When HfFeGe in P$\bar{6}$2m, No. 189 is calculated with PW91, the D(E) averaged from about 0.2 eV below to about 0.2 eV above E$_F$ is 0.576 states/eV per atom.
When ZrNbN$_2$ in P4/mmm, No. 123 (+1% biaxial strain in the (001) plane) is calculated with DFT-PBEsol, the perpendicular strain ε$_⊥$ along the (001) normal is -0.475 %.
When Mg$_2$TiGeO$_6$ in R3, No. 146 (+1% biaxial strain in the (0001) plane) is calculated with DFT-PBE, the strain energy E$_s$ is 2.302 meV per atom and the mean biaxial stress (tension positive) is 3.862 GPa.
When lithium gallate (LiGaO$_2$) in Cmmm, No. 65 is calculated with DFT-PBEsol, the mean atomic volume is 11.4 Å³/atom. Experimentally, LiGaO2 (Pna21) has a volume of 10.75 Å³/atom (diffraction).
When GeSi$_2$N$_4$ in P2$_1$/m, No. 11 is calculated with GFN1-xTB (tight binding), the electron band mass is 0.98 m₀.
We ran DFT-PBE on TiMo$_3$Ge$_8$ in Pm, No. 6 (-2% uniaxial strain along [100]) and found that its D(E) averaged from about 0.4 eV below to about 0.4 eV above E$_F$ is 0.367 states/eV per atom.
We ran DFT-HSE06 on CdNiSeTe in Cm, No. 8 and found that its calculated bandgap energy is 0.00 eV.
When TlH2F in P4/mmm is calculated with DFT-PBEsol, the ΔE$_f$ is -0.32 eV per atom.
We ran MACE-MPA-0+D3(BJ) (machine-learned potential) on lead zirconate (PbZrO$_3$) in Amm2, No. 38 and found that its ΔE$_f$ is -2.64 eV per atom.
We ran DFT-r2SCAN on zinc-blende boron phosphide in F$\bar{4}$3m, No. 216 and found that its mean atomic volume is 11.7 Å³/atom. In the lab, it shows a volume of 11.68 Å³/atom (diffraction).
When TiInO$_3$ in R3c, No. 161 is calculated with SevenNet-l3i5 (machine-learned potential) (remark: without LO-TO splitting), the highest-frequency Γ mode without LO–TO splitting is 575 1/cm.
We ran Stillinger-Weber (force field) on 4H-zinc sulfide in P6$_3$mc, No. 186 (+1.6% biaxial strain in the (0001) plane, other dimensions held) and found that its strain energy E$_s$ is 4.909 meV per atom and its mean biaxial stress (tension positive) is 2.395 GPa.
When HoCo12B6 in #166 is calculated with DFT-PBE, the ΔE$_f$ is -0.35 eV per atom.
We ran SevenNet-0 (machine-learned potential) on ordered Sn$_{0.5}$Ge$_{0.5}$O$_2$ in Pnc2, No. 30 and found that its mean atomic volume is 11.0 Å³/atom.
We ran PET-OMat-S (machine-learned potential) on Fe$_2$CoNiB$_4$ in Pm, No. 6 and found that its incompressibility is 269 GPa.
We ran DFT-PBE on Al$_4$NP$_3$ in R3m, No. 160 and found that its electron band mass is 0.18 m₀.